DFT results

According to PBEsol, MnRuNiGe [F-43m] has a magnetic moment per atom of 1.05 μ_B/atom.

At the PBEsol level, Ni2Si [I4/mmm] (on the lattice of Pt2Si) shows a magnetic moment per atom of 0.00 μ_B/atom.

According to PBE, FeNi2 [I4/mmm] (+2.4% biaxial strain in the (001) plane) has a magnetic moment per atom of 1.27 μ_B/atom. Measurements on unstrained FeNi2 (alloy, Fm-3m) find a saturation moment per atom of 1.444 μB (2 K, SQUID).

According to PBEsol, Ta3Cr3C4 [P3m1] has a magnetic moment per atom of 0.20 μ_B/atom.

At the r2SCAN+rVV10 level, CoAg2Al [R-3m] shows a magnetic moment per atom of 0.46 μ_B/atom.

According to PBEsol, Er2CuAl3 [R-3m] (+1.6% uniaxial strain along [0001]) has a magnetic moment per atom of 0.82 μ_B/atom.

At the PBE level, CoAgCu6 [P4/mmm] shows a magnetic moment per atom of 0.14 μ_B/atom.

At the HSEsol level, NbMoO5 [Amm2] (at 2 GPa) shows a magnetic moment per atom of 0.10 μ_B/atom.